beta-BiTaO₄, molybdenum replacing bismuth (site 2 of 2), 1 in 4 | WC (remark: doubtful: it includes the strain energy of another functional's geometry) | ΔE_sub: 0.68 eV
Mn3Se4Te2 (P3m1), neutral Mn vacancy (site 2 of 3), 36-atom cell | rVV10 | D(E) averaged from about 0.4 eV below to about 0.4 eV above EF: 0.592 states/eV per atom | spin polarisation in the vicinity of the Fermi level: 8.14 % | cell spin magnetic moment: 29.95 μB | max. atomic spin moment ms: 3.079 μB
Mg2MnBr6 (P-31m) | evGW0@r²SCAN | theoretical electronic band gap: 5.91 eV
CrNiP (0 0 1) (Pnma), 10.0 Å film | HSE06 hybrid DFT (remark: not the ground state; doubtful) | WF: 4.41 eV
CrIr₅ (1 1 0) (Amm2), 6.9 Å film | r2SCAN meta-GGA (remark: doubtful) | surface energy per unit area: 2.87 J m-2
MgPtAs (F-43m), neutral Mg vacancy, 48-atom cell, from the pure elements | mBEEF (remark: doubtful: it includes the strain energy of another functional's geometry) | formation energy: 1.68 eV
SrBPO₅ (P3₁), germanium replacing phosphorus, 1 in 9 | r2SCAN meta-GGA | cell length a: 6.898 Å | cell length c: 6.785 Å | average distance from the dopant site to its 4 nearest neighbors: 1.750 Å | ΔV/V (per-atom volumes): 0.807 %
beta-TaNO (P21/c), Re substituting for Ta, 1 in 8 | r2SCAN meta-GGA | cell length a: 4.988 Å | lattice parameter b: 5.027 Å | cell length c: 5.185 Å | average distance from the dopant site to its 7 nearest neighbors: 2.076 Å | ΔV/V (per-atom volumes): -0.473 %
wurtzite BeO | TM | theoretical maximum gap around the Fermi energy: 7.731 eV | theoretical E_gap (HOMO-LUMO): 7.731 eV [measured: band gap 10.5 eV (300 K, average over anisotropy)]
ScIr2Ga4 (R-3m) | DFT (PBEsol) | D(E) averaged from about 0.2 eV below to about 0.2 eV above EF: 0.454 states/eV per atom
KTcO3 (P21/m), (001) surface, 13.0 Å film | HISS | ionization potential (IP): 5.54 eV
ordered Sn₀.₂₅Ge₀.₇₅O (P1) | r²SCAN+rVV10 | crystal density: 5.095 g/cc | average nearest-neighbor distance ⟨dNN⟩: 1.940 Å | cell length a: 4.809 Å | lattice parameter b: 5.110 Å | cell length c: 5.323 Å | average distance between Ge and its 3 nearest neighbours: 1.927 Å
MoRh₃Zn₂ (1 1 0) (P4/mmm), 4.0 Å film | PET-OMAD-S (machine-learned potential) | surface energy per unit area: 2.22 J m-2
Sr₆IrRh (Amm2), neutral missing strontium atom (site 2 of 4), 24-atom cell | DFT (PBEsol) | D(E) averaged from about 0.4 eV below to about 0.4 eV above EF: 0.600 states/eV per atom
Y₂GaSn₂ (C2/m) | r2SCAN meta-GGA | cell length a: 8.047 Å | lattice parameter b: 8.952 Å | cell length c: 4.132 Å | crystal density: 6.308 g/cc | average nearest-neighbor distance ⟨dNN⟩: 2.985 Å | average distance between Sn and its 9 nearest neighbours: 3.104 Å
Pd₂AgSn₄ (R3̄m) | r2SCAN meta-GGA | cell length a: 4.390 Å | cell length c: 27.78 Å
GeC (112̄0) (P6̄m2), 4.8 Å film | DFT (PBEsol) | surface energy per unit area: 1.89 J m-2
TiRuCoAl (1 1 0) (F4̄3m), 10.4 Å film | r²SCAN+rVV10 | surface energy per unit area: 3.06 J m-2
Au₃In₃Sb (R3̄), tin replacing indium, 1 in 12 | HSE06 hybrid DFT | D(E) averaged from about 0.4 eV below to about 0.4 eV above EF: 0.324 states/eV per atom
ZrTa₅Mo₆ (C2/m), neutral zirconium-on-molybdenum antisite (14-fold site), 24-atom cell | DFT (PBEsol) (remark: doubtful: it relaxed to a cell whose proportions differ from the given one's by over 8%) | D(E) averaged from about 0.4 eV below to about 0.4 eV above EF: 0.905 states/eV per atom
Ta₂Co₃Sn, (101̄0) thin film, about 13 Å thick (on the ordered crystal's own axes), with Fe for the outermost Co | DFT (PBEsol) (remark: doubtful) | total magnetic moment per atom: 0.05 μB/atom
Mg₄YPt₂ (P4₂/mnm) | HSE06 hybrid DFT (remark: doubtful: it includes the strain energy of another functional's geometry) | formation energy from the elements: -0.75 eV/atom
Au2Sb (P63/mmc), (11-20) surface, 8.3 Å film | MS-PBEl (remark: doubtful) | D(E) averaged from about 0.2 eV below to about 0.2 eV above EF: 0.488 states/eV per atom
Sc₂Te (I4/mmm) | r2SCAN meta-GGA | cell length a: 4.112 Å | cell length c: 16.07 Å
TiRuRhIn (1 1 0) (F4̄3m), 6.6 Å film | HSE06 hybrid DFT | theoretical electronic band gap: 0.00 eV
YPd₅Al₂ (I4/mmm) | MACE-MPA-0 (machine-learned potential) | atomic volume: 16.1 Å³/atom
ordered CoGa₀.₂Al₀.₈ (1 1 0) (P4/mmm), 4.0 Å film | HSE06 hybrid DFT (remark: doubtful) | D(E) averaged from about 0.2 eV below to about 0.2 eV above EF: 0.184 states/eV per atom | spin polarisation in the vicinity of the Fermi level: 6.06 %
ordered Sr₀.₅Ca₀.₅O₂ (C2), lanthanum replacing calcium, 1 in 9 | HSE06 hybrid DFT | theoretical maximum gap around the Fermi energy: 3.212 eV | theoretical E_gap (HOMO-LUMO): 3.212 eV | cell spin magnetic moment: 1 μB | max. atomic spin moment ms: 0.544 μB
CsLiCd3O4 (Cm), neutral Cd vacancy (site 1 of 3), 27-atom cell | PBEsol+SOC | cell spin magnetic moment: 1.996 μB | max. atomic spin moment ms: 0.533 μB | largest orbital moment magnitude on any atom: 0.007 μB
PdFeCu₃Ni₂ (P1) | EAM (force field) | bulk modulus: 131 GPa
stishovite (SiO2) (P42/mnm), Se substituting for Si, 12.5% Se | HISS | theoretical maximum gap around the Fermi energy: 4.840 eV | theoretical E_gap (HOMO-LUMO): 4.840 eV [measured: undoped SiO2 (P42/mnm): optical gap 8.75 eV (single crystal, 290 K, optical absorption threshold)]
CrCo₅ (1 0 0) (C2/m), 11.0 Å film | r2SCAN meta-GGA (remark: doubtful) | WF: 4.46 eV